DFT (r2SCAN) predicts that Sr2CuO3 (Immm) has a cell parameter a of 3.510 Å, a lattice constant b of 3.929 Å, a lattice constant c of 12.59 Å, a ρ of 5.487 g/cm^3, a mean nearest-neighbor separation of 2.133 Å and a minimum distance from O to its nearest neighbors of 1.939 Å. Measurements on it find a = 12.709, b = 3.914, c = 3.499 Å (orthorhombic, linear Cu-O chains, powder X-ray diffraction, on the paper's own axes).
DFT (r2SCAN) predicts that CsRbSe (P4/nmm) has a CBM effective mass of 0.29 m₀.
rVV10 gives AlS (Fmm2) a calculated band gap E_g of 1.38 eV.
hybrid DFT (HSE06) predicts that Cu2InSnSb2 (R3m) has a lowest zone-centre optic mode frequency (negative when imaginary) of 52.63 cm⁻¹.
MS2 gives HfW2Si6 (C222) a volume per atom of 14.0 Å³/atom.
hybrid DFT (HSE06) gives ordered Mg0.25Cd0.25Hg0.25Zn0.25S (Pm) a volume per atom of 23.4 Å³/atom.
hybrid DFT (HSE06) gives Ta4NiCo (I422) (+1% uniaxial strain along [001]) an electronic density of states near the Fermi level (within about 0.2 eV) of 0.733 states/eV per atom, a strain energy per atom of 1.650 meV atom⁻¹ and a σ (uniaxial, tension positive) of 3.469 GPa.
DFT (PBEsol) gives BeHg2MgTe4 (I-4) a Debye characteristic temperature from elastic data of 174.8 K.
r²SCAN+D3(BJ) predicts that NbTe2Br2 (P-1) has a volume per atom of 29.5 Å³/atom.
DFT (r2SCAN) gives CsK3AuCl3 (Pm-3m) (-3% biaxial strain in the (111) plane) a cell parameter a of 6.575 Å, a ρ of 3.243 g/cm^3, a mean nearest-neighbor separation of 3.287 Å, a minimum distance from Cl to its nearest neighbors of 3.287 Å, a distance from chlorine to the furthest atom in its first coordination sphere of 3.287 Å and a (111) out-of-plane strain of 3.418 %.
DFT (r2SCAN) predicts that InGa4Sb5 (R3m) (at 6 GPa) has a calculated band gap E_g of 0.49 eV.
rigid-ion Morse (force field) predicts that SrCu2O2 (I41/amd) (+1.6% uniaxial strain along [110]) (remark: doubtful: it relaxed to a cell whose proportions differ from the given one's by over 8%) has a volume per atom of 13.7 Å³/atom.
r²SCAN+D3(BJ) predicts that PH4Br (P4/nmm) (sheared by +3% between the [100] and [001] axes) (remark: without LO-TO splitting) has a maximum zone-center phonon frequency (no LO-TO splitting) of 2478 cm⁻¹.
DFT (r2SCAN) gives Co3N (P6322) an electronic density of states near the Fermi level (within about 0.2 eV) of 0.936 states/eV per atom, a spin polarisation in the vicinity of the Fermi level of -68.98 % and a max. atomic spin moment m_s of 1.312 Bohr magnetons.
DFT (r2SCAN) gives Sr3VPO8 (R3m) a lowest zone-centre optic mode frequency (negative when imaginary) of -63.85 cm⁻¹.
optPBE-vdW predicts that InGa3Te2S2 (P3m1) (+3.38% shear strain between [1-100] and [11-20]) (remark: without LO-TO splitting) has a maximum zone-center phonon frequency (no LO-TO splitting) of 280 cm⁻¹.